Formula & Space group & Case & observed & Functional & Remark & Result \\
\hline
YLi2NaP2 & P-3m1, #164 & cell parameters taken from NaLi2AcP2 & - & DFT (PBEsol) & without LO-TO splitting & highest optical phonon frequency at Γ 376 cm-1 \\
CoMo3 & Pm-3n, #223 & - & - & DFT (r2SCAN) & - & density of states within about 0.4 eV of the Fermi energy 0.826 states/eV per atom; near-EF spin polarization -19.64 %; maximum spin magnetic moment on a single atom 1.690 μB \\
KIrS2 & P-3m1 & - & - & DFT (PBEsol) & - & elastic-constant Debye temperature TD 318.0 K \\
AgPdN2 & R-3m, #166 & cell parameters taken from PdAgO2 & - & DFT (r2SCAN) & - & density of states within about 0.2 eV of the Fermi energy 0.951 states/eV per atom; ⟨vF⟩ 2.326 10⁵ m/s; orientationally averaged unscreened plasma frequency 3.553 eV; basal-plane Drude plasma energy ħω_p 3.657 eV; intraband plasma frequency ωp (E ∥ c) 3.336 eV; direction-averaged resistivity scaling figure of merit (ρ0λ) 10.12 10⁻¹⁶ Ω m² \\
La2AlSi2 & Immm & - & - & hybrid DFT (HSE06) & - & density of states within about 0.2 eV of the Fermi energy 0.498 states/eV per atom; VRH shear modulus G 53.46 GPa; Young's modulus (Voigt–Reuss–Hill average) 129.6 GPa; Hill-averaged Poisson ratio 0.212; isotropic aggregate VP 5.346 km/s; shear sound speed (polycrystalline) 3.231 km/s \\
Ir3Mo & P63/mmc, #194 & (0001) in-plane biaxial strain of +0.75% & unstrained Ir3Mo (P63/mmc): a = 5.487, c = 4.385 Å (polycrystal, X-ray powder diffraction) & DFT (r2SCAN) & - & unit-cell edge length a 5.545 angstrom; c-axis length 4.366 angstrom; D_calc 19.22 g cm⁻³; mean NN distance 2.706 angstrom; smallest first-neighbour distance of iridium 2.705 angstrom; maximum distance from Ir to its first-shell neighbors 2.776 angstrom \\
PbK2SeSO8 & R3m, #160 & - & - & DFT (PBEsol) & - & heat of formation -1.5 eV/atom \\
Lu2S2Te & Immm, #71 & - & - & optB88-vdW & - & heat of formation -2.0 eV/atom \\
LaAgInGa2 & C2 & - & - & DFT (r2SCAN) & - & density of states within about 0.4 eV of the Fermi energy 0.296 states/eV per atom; maximum phonon frequency at Γ (simulation cell) 221.2 cm-1 \\
MgCu2SiTe3Se & Cm & - & - & r²SCAN+SOC & - & heat of formation -0.4 eV/atom \\
TaHfMoS6 & P3m1 & - & - & r²SCAN+D3(BJ) & - & bulk modulus K 52 GPa \\
RbPbTlBr6 & P312 & - & - & DFT (PBEsol) & - & average ε∞ 3.704; long-wavelength refractive index n∞ averaged over polarisation directions 1.925 \\